First-principles data

* Mn1 Se1 Te3 Zn3 (space group Amm2), at 2 GPa: PBEsol volume 25.9 Å³/atom
* SnC (space group P63/mmc): PBEsol volume 15.6 Å³/atom
* C2 Cr1 Ti3 (space group P63/mmc): PBEsol volume 11.8 Å³/atom
* R8 Si: GFN1-xTB (tight binding) volume 19.9 Å³/atom [experimental value: Si (Fd-3m): volume = 20.02 Å³/atom (diffraction)]
* C1 Mo1 N1 Ti1 (space group R3m): PBEsol volume 9.8 Å³/atom
* barium nickel arsenide BaNi2As2 (space group C2/m), +2.4% biaxial strain in the (001) plane: PET-OMAD-S (machine-learned potential) volume 19.9 Å³/atom
* titanium carbide Ti8C5 (space group R-3m), -1% biaxial strain in the (11-20) plane: r²SCAN+D3(BJ)-ATM volume 12.1 Å³/atom
* Al1 As4 B1 Ga2 (space group Pm), +0.75% uniaxial strain along [100]: GFN1-xTB (tight binding) volume 20.4 Å³/atom
* Ti5AlI2 (space group I4/mmm): LDA volume 20.8 Å³/atom
* strontium lanthanum gallium oxide SrLaGaO4 (space group I4mm), +1.5% biaxial strain in the (110) plane: vdW-DF-cx volume 13.6 Å³/atom
* Ag3LiCl2Br2 (space group R-3m), at 1 GPa: PBE volume 21.8 Å³/atom
* indium lead sulfide InPbS (space group R-3m), at 3 GPa: LDA volume 25.3 Å³/atom